Calculated properties

Q: What does r²SCAN give for FePd14Au (Amm2)?
A: The N(EF) with SOC is 1.06 per eV per atom.

Q: What does r²SCAN give for Ba2RhTaO6 (P6_3/mmc)?
A: The formation energy per atom is -2.75 eV per atom.

Task: estimate the r²SCAN result for AgBiO3 (R-3).
Answer: elastic stiffness C15 -0.6 GPa

Q: What does r2SCAN+U give for CsRb2NpCl6 (P2_1/c)?
A: The theoretical minimum direct band gap is 2.86 eV and the theoretical fundamental gap including spin–orbit effects is 2.80 eV.

Task: estimate the r²SCAN result for SrCa2TeO6 (P2_1/c).
Answer: electric field gradient Vzz at Sr -9.02 ×10²¹ V/m², η of the EFG at Sr 0.50, magnitude of CQ(Sr) 66.5 MHz, highest Sr NQR frequency 10.9 MHz, electric field gradient Vzz at Ca -3.21 ×10²¹ V/m² and η of the EFG at Ca 0.87

Task: estimate the r²SCAN result for La2TiVS6 (P2_1/c).
Answer: bulk modulus B0 83 GPa

Q: What does r²SCAN give for Ca2Pt (P-62m)?
A: The reflectivity at 450 nm is 35 %, the reflectivity at 550 nm is 60 %, the reflectivity at 633 nm is 63 % and the reflectivity at 650 nm is 62 %.

Task: estimate the r²SCAN result for Ba3Sc2O5Te (P4/mmm).
Answer: minimum Sc–O interatomic distance 1.97 angstrom, minimum Ba–O interatomic distance 2.71 angstrom and minimum Ba–Te interatomic distance 3.58 angstrom

Task: estimate the r2SCAN+U shifted to the HSE06 gap result for LiCoPaO4 (Imma).
Answer: RI (long-wavelength limit) 1.95, ε_inf 3.81, RI at 589 nm 1.99, long-wavelength birefringence 0.151, Δn(589 nm) 0.162 and Abbe number 34

As measured, C3H3MnNaO6 (P213) has a volume of 14.25 Å³/atom (153 K, diffraction).
Task: estimate the r2SCAN+U+rVV10 result for C3H3MnNaO6 (P213).
Answer: cell volume per atom 13.3 Å³ per atom

Q: What does r²SCAN give for Mg2Pd5As (Pbam)?
A: The elastic shear modulus is 42.0 GPa, the modulus of elasticity is 114 GPa, the Poisson's ratio is 0.36, the density ρ is 8.99 g/cm^3, the incompressibility K is 137 GPa and the universal elastic anisotropy index is 0.47.

Q: What does r²SCAN give for tetragonal spinel CuRh2O4?
A: The average Bader volume of Cu is 11.8 Å3, the average Bader volume of Rh is 11.4 Å3 and the average Bader volume of O is 10.4 Å3.